First-principles data

Experimentally, unstrained Na3PS4 (P-421c) has a highest zone-centre phonon of 570 cm⁻¹ (powder, 100 K, Raman). With DFT (PBEsol), we obtain for Na3PS4 in I-43m (+4.5% uniaxial strain along [111], other dimensions held) (remark: without LO-TO splitting) a highest Γ-point phonon frequency of 514 1/cm.